Simulation summary

barium indium oxide (Ba3In2O6) [I4/mmm, no. 139] | HSE | computed band gap 2.14 eV [observed: band gap = 2.8 eV (tetragonal, powder)]
BaTlGeH [P3m1] | GGA-PBEsol | formation energy -0.38 eV/atom
ZnSiP2 [Pna21, no. 33] | r²SCAN | volume 18.9 Å³/atom
RaPd2Bi2 [P4/nmm] | r²SCAN | spin polarisation of the current, negative for the minority spin 0.0 % | lowest plasma frequency of any direction 1.77 eV | highest plasma frequency of any direction 4.62 eV | resistivity times mean free path 18.2 10⁻¹⁶ Ω m² | resistivity times mean free path, along the best axis 13.3 10⁻¹⁶ Ω m² | resistivity times mean free path, along the worst axis 68.6 10⁻¹⁶ Ω m²